DFT results

CuSnZn<sub>2</sub>O<sub>4</sub> (copper tin zinc oxide) (space group C2/m), (001) biaxial strain, ε = +0.75%
functional: DFT-PBE
mean atomic volume: 13.4 Å3/atom

TaNb2C3 (space group Immm), +1.5% shear strain between [010] and [100]
functional: PET-OMat-S (machine-learned potential)
strain energy per atom: 1.020 meV/atom
shear stress σ<sub>s</sub>: 1.958 GPa

Li7Mg (space group P-6m2), +2.4% biaxial strain in the (0001) plane
functional: DFT-r2SCAN
calculated E<sub>gap</sub>: 0.00 eV

SnPbSi<sub>2</sub>Ge<sub>4</sub> (space group I-4), (001) biaxial strain, ε = -2%
functional: DFT-PBE
mean atomic volume: 25.6 Å3/atom

NaCrP<sub>2</sub>S<sub>7</sub> (space group C2), (001) biaxial strain, ε = -1.2%
functional: DFT-PBE
magnetic moment per atom: 0.27 μB/atom

LiSb3O8 (space group P21/c)
functional: DFT-PBEsol
unit cell dimension a: 5.644 Å
b-axis length: 4.731 Å
cell length c: 10.35 Å
ρ: 6.048 g cm⁻³
average nearest-neighbor distance: 1.984 Å
β (conventional cell): 96.55 °
expt.: a = 5.602 Å (powder, X-ray diffraction, on the paper's own axes)

ordered HgS<sub>0.5</sub>Se<sub>0.5</sub> (space group P-4m2), (001) biaxial strain, ε = -0.5%
functional: Stillinger-Weber (force field)
mean atomic volume: 26.5 Å3/atom

AlAgTe<sub>2</sub> (aluminum silver telluride) (space group P-42<sub>1</sub>m)
functional: DFT-r2SCAN
mean atomic volume: 26.0 Å3/atom
expt.: AlAgTe2 (I-42d): volume = 29.31 Å³/atom (diffraction)

PtCoGeSi (space group Pm)
functional: DFT-PBEsol
unit cell dimension a: 5.324 Å
b-axis length: 3.430 Å
cell length c: 6.010 Å
ρ: 10.73 g cm⁻³
average nearest-neighbor distance: 2.329 Å
β (conventional cell): 90.36 °

ordered Ba<sub>0.5</sub>Sr<sub>0.5</sub>Zr<sub>0.5</sub>Ti<sub>0.5</sub>O<sub>3</sub> (space group Pmm2)
functional: rigid-ion Morse (force field)
remark: doubtful
mean atomic volume: 13.5 Å3/atom

ordered CuIn<sub>0.5</sub>Al<sub>0.5</sub>Te<sub>2</sub> (space group I-4)
functional: SevenNet-l3i5 (machine-learned potential)
remark: without LO-TO splitting
maximum zone-center phonon frequency (no LO-TO splitting): 280 cm⁻¹

KNaGeF<sub>6</sub> (space group F-43m), biaxially strained by -1.5% in the (001) plane, cell otherwise fixed
functional: GW (G₀W₀@PBE)
calculated smallest valence-to-conduction band gap at the same k-point: 10.47 eV

ordered GaSe<sub>0.5</sub>S<sub>0.5</sub> (space group R3m)
functional: r2SCAN+D3(BJ)
unit cell dimension a: 3.667 Å
cell length c: 23.63 Å
ρ: 4.534 g cm⁻³
average nearest-neighbor distance: 2.392 Å

intermetallic TiNbGa<sub>2</sub> (space group Pmmm), (001) biaxial strain, ε = -2.25%
functional: DFT (LDA)
minimum optical phonon frequency ω<sub>min</sub> at the Γ point (imaginary modes negative): 108.5 cm⁻¹

Na3Cl2Br (space group P-6m2), +3% biaxial strain in the (0001) plane
functional: DFT-PBEsol
out-of-plane strain normal to (0001): -1.169 %

Al<sub>2</sub>NP (space group R3m)
functional: revPBE
mean atomic volume: 15.6 Å3/atom

YAl<sub>3</sub>N<sub>4</sub> (yttrium aluminum nitride) (space group Cmmm)
functional: DFT (LDA)
remark: doubtful: it includes the strain energy of another functional's geometry
ΔE<sub>f</sub>: -1.53 eV/atom

LiAgCl2 (space group R-3m), +1.6% uniaxial strain along [1-100], other dimensions held
functional: HSE06@PBE
calculated E<sub>gap</sub>: 4.12 eV

VPtSe₂Te₂ (space group P2/m)
functional: DFT (LDA)
N(E) within ~0.2 eV of E<sub>F</sub>: 0.520 states/eV per atom
spin polarization near the Fermi level: 41.16 %
maximum site-projected spin moment: 1.197 Bohr magnetons

ordered YTa<sub>0.5</sub>Nb<sub>0.5</sub>O<sub>4</sub> (space group C2)
functional: MACE-MPA-0 (machine-learned potential)
mean atomic volume: 12.8 Å3/atom

hcp Ti
functional: GFN1-xTB (tight binding)
mean atomic volume: 18.2 Å3/atom
expt.: volume = 17.66 Å³/atom (diffraction)

HfTa2Nb2N5 (space group I4/mmm)
functional: DFT-r2SCAN
mean atomic volume: 10.9 Å3/atom

spinel Co<sub>3</sub>O<sub>4</sub>, biaxially strained by -2.25% in the (111) plane, cell otherwise fixed
functional: DFT-PBEsol
remark: not the ground state; doubtful
strain energy per atom: 16.86 meV/atom

CoH (space group Fm-3m)
functional: MACE-MPA-0 (machine-learned potential)
remark: without LO-TO splitting
maximum zone-center phonon frequency (no LO-TO splitting): 669 cm⁻¹

ordered Hf<sub>0.5</sub>Ti<sub>0.5</sub>Ge (space group Amm2), (001) biaxial strain, ε = +2%
functional: DFT-PBEsol
unit cell dimension a: 7.609 Å
b-axis length: 3.875 Å
cell length c: 4.652 Å
ρ: 8.998 g cm⁻³
average nearest-neighbor distance: 2.685 Å
shortest Ti nearest-neighbour distance: 2.653 Å

intermetallic CuZr (space group Cm)
functional: DFT-PBEsol
shortest Zr nearest-neighbour distance: 2.678 Å
longest center-to-vertex distance in the Zr coordination polyhedron: 3.323 Å

V2O5 (space group Pmm2)
functional: DFT-PBE
N(E) within ~0.4 eV of E<sub>F</sub>: 0.161 states/eV per atom

NbPtS<sub>4</sub> (niobium platinum sulfide) (space group P2/m), cell parameters taken from VPtS<sub>4</sub>
functional: PBE+D3(BJ)
calculated E<sub>gap</sub>: 0.00 eV

GdY<sub>2</sub>N<sub>3</sub> (gadolinium yttrium nitride) (space group P-3m1)
functional: MACE-MPA-0 (machine-learned potential)
VRH shear modulus G: 115.5 GPa
VRH-averaged elastic modulus E: 279.1 GPa
elastic tensor component C<sub>11</sub>: 316.0 GPa
elastic tensor component C<sub>12</sub>: 82.74 GPa
elastic tensor component C<sub>13</sub>: 79.15 GPa
elastic tensor component C<sub>33</sub>: 320.6 GPa

Ba<sub>4</sub>HfO<sub>6</sub> (barium hafnium oxide) (space group R-3c), under uniaxial strain of +1.5% in the [0001] direction, other dimensions fixed
functional: DFT-PBEsol
average nearest-neighbor distance: 2.353 Å
shortest Hf nearest-neighbour distance: 2.119 Å
longest center-to-vertex distance in the Hf coordination polyhedron: 2.119 Å

GdBiV<sub>2</sub>O<sub>8</sub> (gadolinium bismuth vanadium oxide) (space group I-4m2)
functional: DFT-PBE
magnetic moment per atom: 0.58 μB/atom

ordered Cd<sub>0.5</sub>Zn<sub>0.5</sub>PtF<sub>6</sub> (space group P-1), biaxially strained by -4.5% in the (001) plane, cell otherwise fixed
functional: DFT-PBE
calculated E<sub>gap</sub>: 2.16 eV